Calculated properties

Within r2SCAN meta-GGA, tetragonal Rh3P2 [P-4m2] is found to have a ΔEf of -0.76 eV per atom.

VIr3 [Pm-3m] was studied in DFT (PBEsol), where its ΔEf equals -0.49 eV per atom.

Within DFT (PBEsol), orthorhombic La4IrIn3 [Pmm2] is found to have a ΔEf of -0.48 eV per atom.

Within DFT (PBEsol), orthorhombic SrCaSn2O6 [Imm2] is found to have a ΔEf of -2.34 eV per atom.

Within DFT-LDA, Sr8BaLaZn2 [I4/mmm] (remark: doubtful: it includes the strain energy of another functional's geometry) is found to have a ΔEf of 0.05 eV per atom.

hexagonal Ti2WCu6 [P6/mmm] was studied in MS2, where its ΔEf equals -0.01 eV per atom.

Sb2O2Se [I4/mmm] was studied in DFT (PBEsol), where its ΔEf equals -0.97 eV per atom.

hexagonal YTiNi4Ga2 [P-6m2] was studied in r2SCAN+rVV10, where its ΔEf equals -0.52 eV per atom.

ReCoB2 [Amm2] was studied in MACE-MPA-0 (machine-learned potential), where its ΔEf equals -0.23 eV per atom.

orthorhombic AuAlSe2 [Pccm] was studied in rVV10, where its ΔEf equals -0.53 eV per atom.

tetragonal CaTaGe [P4/nmm] was studied in MS1, where its ΔEf equals -0.39 eV per atom.

Within RPA@r2SCAN, tetragonal Nb2TiNi [P4mm] (remark: doubtful: it includes the strain energy of another functional's geometry) is found to have a ΔEf of -0.07 eV per atom.

delafossite YCuO2 [R-3m] was studied in r2SCAN meta-GGA, where its ΔEf equals -2.60 eV per atom.

Within r2SCAN meta-GGA, monoclinic Fr2Na3Cl5 [C2/m] is found to have a ΔEf of -2.09 eV per atom.

Within MACE-MPA-0 (machine-learned potential), tetragonal Cs2SrMnI5Br [I4mm] is found to have a ΔEf of -1.49 eV per atom.

hexagonal Lu3Y2GaN6 [P-6m2] was studied in DFT (PBEsol), where its ΔEf equals -1.45 eV per atom.

Within HSE06 hybrid DFT, orthorhombic RhB2 [Pmmn] (remark: doubtful: it includes the strain energy of another functional's geometry) is found to have a ΔEf of -0.17 eV per atom.

Ca3CdO4 [Pmmm] was studied in RPA@r2SCAN, where its ΔEf equals -2.75 eV per atom.

Within DFT (PBEsol), MnPt2 [Immm] (remark: not the ground state) is found to have a ΔEf of -0.21 eV per atom.

Within r2SCAN-L, monoclinic CdSbP [C2] (remark: doubtful: it includes the strain energy of another functional's geometry) is found to have a ΔEf of -0.06 eV per atom.

Within r2SCAN+D3(BJ)+SOC, Zr3Ti3Ge2Si [P-62m] is found to have a ΔEf of -0.89 eV per atom.

Within r2SCAN+SOC, monoclinic Ta2NbAsP2 [Cc] is found to have a ΔEf of -0.92 eV per atom.

Within HSE06 hybrid DFT, monoclinic Ag2CdSnSeSTe2 [Cm] (remark: doubtful: it includes the strain energy of another functional's geometry) is found to have a ΔEf of -0.36 eV per atom.

Within r2SCAN meta-GGA, orthorhombic dititanium nitride [Cmcm] is found to have a ΔEf of -1.44 eV per atom. Experimentally, Ti2N (P42/mnm) has a formation enthalpy of -1.373 eV/atom (handbook value quoted as experimental).